DFT (PBE) gives the hafnium zirconium titanium nitride Hf2Zr3TiN6 (Cm, monoclinic) a DOS near E_F (about ±0.4 eV) of 0.351 states/eV per atom. SevenNet-l3i5 (machine-learned potential) gives Ca4 P1 S8 Ta1 (C2/m, monoclinic) (remark: without LO-TO splitting) a highest optical phonon frequency at Γ of 379 1/cm. GFN1-xTB (tight binding) predicts that zinc-blende SiGe (F-43m) (at 2 GPa) has a mean atomic volume of 22.6 Å³/atom. PET-OMat-S (machine-learned potential) gives C1 Ga2 Mn6 N1 (P4/mmm, tetragonal) (uniaxially strained by -0.75% along [001]) a mean atomic volume of 10.8 Å³/atom. DFT-LDA gives the magnesium zirconium tin oxide Mg2ZrSnO6 (P4/mmm, tetragonal) (remark: doubtful) a hole effective mass (harmonic mean over directions) of 1.453 m_e. DFT (r2SCAN) predicts that sinoite (Si2N2O) (biaxial ε_∥ = -2.4%, (001) plane) has a mean atomic volume of 11.4 Å³/atom. As measured, unstrained Si2N2O (Cmc21) has a volume of 11.70 Å³/atom (diffraction). DFT (PBEsol) predicts that Pt6GeSi2 (P-62m) (-3% uniaxial strain along [11-20]) has a mean atomic volume of 14.7 Å³/atom. PBE+D3(BJ) gives 1T-PtSe2 (P-3m1) (-2% uniaxial strain along [0001]) a minimum optical phonon frequency ω_min at the Γ point (imaginary modes negative) of 159.8 1/cm. PET-OMat-S (machine-learned potential) gives TiCrCN (R3m) (remark: not the ground state) a minimum optical phonon frequency ω_min at the Γ point (imaginary modes negative) of 138.2 1/cm. GFN1-xTB (tight binding) gives Ag3CuCl4 (R-3m) a stiffness matrix element C33 of 93.15 GPa and a stiffness matrix element C44 of 23.95 GPa. DFT (r2SCAN) predicts that ordered Ta3.5Nb0.5CN (Pm, monoclinic) (biaxial ε_∥ = -1.2%, (010) plane) has a lattice parameter along the a axis of 4.841 Å, a unit-cell edge length b of 3.129 Å, a lattice constant c of 10.63 Å, a ρ_calc of 14.56 g/cc, a mean NN distance of 2.154 Å and a shortest bond length from C to its first coordination sphere of 2.159 Å. RPBE predicts that PbSi2CGe2 (Cm) (remark: doubtful) has a DOS near E_F (about ±0.2 eV) of 0.330 states/eV per atom. DFT (PBE) predicts that a two-dimensional structure of B1 Sb1 has a lattice parameter along the a axis of 3.730 Å, a mean NN distance of 2.153 Å, a thickness d from the bottommost to the topmost atom of 0.000 Å, a shortest bond length from B to its first coordination sphere of 2.153 Å and a largest B–ligand distance in the first coordination shell of 2.153 Å. DFT (PBE) gives the lead mercury sulfide PbHg4S5 (Imm2, orthorhombic) (biaxially strained by +2% in the (100) plane, cell otherwise fixed) an electron effective mass of 0.56 m_e. revTPSS gives FeCo2Ni intermetallic (P4/mmm, tetragonal) a net magnetic moment μ of 1.64 μB/atom. DFT (r2SCAN) predicts that NaCa4AsO3 (P-6m2) has a hole effective mass (harmonic mean over directions) of 2.492 m_e. DFT (r2SCAN) predicts that ordered Si2.5Ge0.5N4 (Pm, monoclinic) has a theoretical minimum vertical band gap of 4.654 eV. DFT (r2SCAN) gives a two-dimensional structure of vanadium molybdenum oxide VMoO5 (uniaxial ΔL/L_0 = +2% along the in-plane direction orthogonal to a shortest lattice vector) a strain energy per atom of 0.166 meV atom⁻¹ and a uniaxial stress (tension positive) of -0.132 N/m. DFT (PBEsol) predicts that the hafnium vanadium aluminum carbide Hf3V3Al6C10 (P-3m1, trigonal) (biaxial ε_∥ = -1.5%, (0001) plane) has a relative change in the (0001) interplanar spacing of 0.922 %. PET-MAD-S 1.6 (machine-learned potential) predicts that Al2Ga2P2AsSb (Cm) (-0.5% biaxial strain in the (100) plane) has a mean atomic volume of 22.9 Å³/atom. DFT (PBE) predicts that the niobium titanium germanide NbTi3Ge4 (Pmmm, orthorhombic) has a mean atomic volume of 16.6 Å³/atom. DFT-LDA predicts that HfNbTiO6 (P3m1) has a DOS near E_F (about ±0.2 eV) of 0.480 states/eV per atom, a spin polarisation of the electronic states near the Fermi level of 76.46 % and a largest atomic spin magnetic moment of 0.319 μB. DFT (PBE) gives ordered TaW0.5Mo0.5C2 (Amm2, orthorhombic) (biaxially strained by +3% in the (010) plane, cell otherwise fixed) a DOS near E_F (about ±0.2 eV) of 0.629 states/eV per atom. LAK predicts that ordered Sc0.5Al0.5N (R-3m, rhombohedral) has a theoretical minimum vertical band gap of 2.175 eV. MACE-MPA-0 (machine-learned potential) predicts that MnNbO4 (Cmmm) (remark: not the ground state) has a Voigt–Reuss–Hill shear modulus of 66.15 GPa, a VRH Young's modulus of 174.0 GPa, a Poisson's ratio (Hill) of 0.316, a v_L (polycrystal) of 7.058 km s⁻¹, a polycrystalline shear wave velocity of 3.664 km s⁻¹ and a Debye characteristic temperature from elastic data of 534.8 K. rigid-ion Morse (force field) gives the barium zirconium titanium oxide Ba3ZrTi2O9 (P4mm, tetragonal) (uniaxially strained by -0.5% along [001]) (remark: doubtful) a strain energy per atom of 0.235 meV atom⁻¹ and a uniaxial stress (+ tensile, − compressive) of -1.109 GPa. DFT (PBEsol) predicts that half-Heusler ScPdSb (F-43m, cubic) (biaxial ε_∥ = +1.5%, (110) plane) has a strain energy per atom of 5.326 meV atom⁻¹ and a mean in-plane stress σ_∥ (positive = tensile) of 2.772 GPa. PBE+rVV10L gives C (R-3m, rhombohedral) (uniaxially strained by +1% along [11-20]) a strain energy per atom of 2.723 meV atom⁻¹ and a uniaxial stress (+ tensile, − compressive) of 9.395 GPa. PET-OMat-S (machine-learned potential) gives Nb3Mo3Al2 intermetallic (R32, rhombohedral) a mean atomic volume of 16.5 Å³/atom. HSE06@PBE gives the yttrium indium gallium oxide YInGa2O6 (P-3m1, trigonal) (biaxially strained by +3% in the (0001) plane, cell otherwise fixed) a theoretical band gap E_g of 3.01 eV. DFT (PBEsol) predicts that Br2 Cs1 I1 Pb1 (P4/mmm, tetragonal) (P4/mmm site ordering) has a mean atomic volume of 43.1 Å³/atom. DFT-LDA predicts that ordered Co2Sb0.75As0.25 (P4mm, tetragonal) (spin-paired calculation) has a theoretical band gap E_g of 0.00 eV.